First-principles data

With r²SCAN+rVV10, we obtain for NaOH·H₂O [P2₁/c, No. 14] a shear modulus of elasticity of 11 GPa and an E-modulus of 29 GPa.
With r²SCAN+U, we obtain for CuGe₇O₃₂V₈ [Cm, No. 8] a shear modulus of elasticity of 124 GPa and an E-modulus of 315 GPa.
Calculations on La23GdCu7AuO48 [P1] with r²SCAN+U yield a shear modulus of elasticity of 51 GPa.
With DFT-r2SCAN, we obtain for Cu₂KPS₄ [Pmn2₁, No. 31] a shear modulus of elasticity of 4 GPa and an E-modulus of 12 GPa.
Calculations on Y3NiSb3 [P-3m1] with DFT-r2SCAN yield a shear modulus of elasticity of 39 GPa and an E-modulus of 99 GPa.
Calculations on Hf₉PbPdZn₃ [P4mm, No. 99] with r²SCAN+rVV10 yield a shear modulus of elasticity of 46 GPa and an E-modulus of 122 GPa.
Calculations on InS₆Y₃ [Ia3̄, No. 206] with DFT-r2SCAN yield a shear modulus of elasticity of 26 GPa and an E-modulus of 69 GPa.
With DFT-r2SCAN, we obtain for Nd₂O₉Ti₃ [Cm, No. 8] a shear modulus of elasticity of 89 GPa and an E-modulus of 231 GPa.
With DFT-r2SCAN, we obtain for MoNbO₄ [P1̄, No. 2] a shear modulus of elasticity of 79 GPa and an E-modulus of 205 GPa.
Calculations on TlAlS2 [C2/c] with DFT-r2SCAN yield a shear modulus of elasticity of 13 GPa and an E-modulus of 35 GPa.
Calculations on alpha-titanium monoxide [C2/m, No. 12] with DFT-r2SCAN yield a shear modulus of elasticity of 122 GPa and an E-modulus of 305 GPa.
With DFT-r2SCAN, we obtain for NaMn4Ge2 [P4/nmm] a shear modulus of elasticity of 32 GPa and an E-modulus of 76 GPa.
Calculations on Pt₅SiTi [I4/mmm, No. 139] with DFT-r2SCAN yield a shear modulus of elasticity of 99 GPa and an E-modulus of 261 GPa.
With DFT-r2SCAN, we obtain for MgInGaF6 [Pnma] a shear modulus of elasticity of 34 GPa and an E-modulus of 83 GPa.
Calculations on Bi₁₅Pr₃₂RuSb₁₅Te [Pm3̄m, No. 221] with r²SCAN+rVV10 yield a shear modulus of elasticity of 34 GPa and an E-modulus of 86 GPa.
Calculations on KNO₂Zr₂ [P3̄m1, No. 164] with DFT-PBEsol yield a shear modulus of elasticity of 76 GPa and an E-modulus of 194 GPa.
Calculations on RhZr24O47 [P1] with DFT-PBEsol yield a shear modulus of elasticity of 88 GPa and an E-modulus of 229 GPa.
With DFT-r2SCAN, we obtain for orthorhombic copper(II) telluride a shear modulus of elasticity of 11 GPa and an E-modulus of 28 GPa.
Calculations on Pt2Hf8N7 [R-3m] with DFT-r2SCAN yield a shear modulus of elasticity of 105 GPa and an E-modulus of 275 GPa.
With DFT-r2SCAN, we obtain for RuB2 [P63/mmc] a shear modulus of elasticity of 189 GPa and an E-modulus of 471 GPa. As measured, RuB2 (Pmmn) has a Young's modulus of 366 GPa (polycrystal, nanoindentation).
With DFT-PBEsol, we obtain for B₂GeOs₅Ta₂ [P4/mbm, No. 127] a shear modulus of elasticity of 168 GPa and an E-modulus of 432 GPa.
Calculations on HgS [I4132] with r²SCAN+rVV10 yield a shear modulus of elasticity of 13 GPa and an E-modulus of 35 GPa.
With DFT-r2SCAN, we obtain for Pd5AuPb2 [P4/mmm] a shear modulus of elasticity of 32 GPa and an E-modulus of 88 GPa.
Calculations on Nb3AlSi2Sb3 [Pmmn] with r²SCAN+rVV10 yield a shear modulus of elasticity of 105 GPa and an E-modulus of 252 GPa.
With DFT-r2SCAN, we obtain for TiAs [P63/mmc] a shear modulus of elasticity of 79 GPa and an E-modulus of 197 GPa.
Calculations on O₁₁S₄ [P2₁, No. 4] with DFT-r2SCAN yield a shear modulus of elasticity of 4 GPa and an E-modulus of 10 GPa.
With DFT-r2SCAN, we obtain for Al₇Ga₂ [R3̄m, No. 166] a shear modulus of elasticity of 34 GPa and an E-modulus of 91 GPa.
With r²SCAN+U, we obtain for Al₂As₂Ni₂O₉ [P2₁/m, No. 11] a shear modulus of elasticity of 68 GPa and an E-modulus of 175 GPa.
Calculations on Gd₂O₅Se₂Ti₂ [I4/mmm, No. 139] with DFT-r2SCAN yield a shear modulus of elasticity of 55 GPa and an E-modulus of 138 GPa.
Calculations on CdSe₄Y₂ [Imma, No. 74] with r²SCAN+rVV10 yield a shear modulus of elasticity of 28 GPa and an E-modulus of 71 GPa.
With DFT-r2SCAN, we obtain for BaCs₅Pd₉Se₁₂ [Cmme, No. 67] a shear modulus of elasticity of 9 GPa and an E-modulus of 24 GPa.
Calculations on BiK₂O₆Pa [Fm3̄m, No. 225] with DFT-PBEsol yield a shear modulus of elasticity of 72 GPa and an E-modulus of 182 GPa.